Computed values

* FeSi [#194]: r2SCAN+SOC calculated Eg 0.0 eV [experimental value: FeSi (cubic B20, P213): band gap = 0.07 eV (single crystal, 10 K, infrared reflectivity with Kramers-Kronig analysis)]
* 1T-MnSe2 [P-3m1]: LAK (remark: doubtful: it includes the strain energy of another functional's geometry) formation energy -0.6 eV per atom [experimental value: MnSe2 (Pa-3): formation enthalpy = -180.5 kJ/mol (298 K)]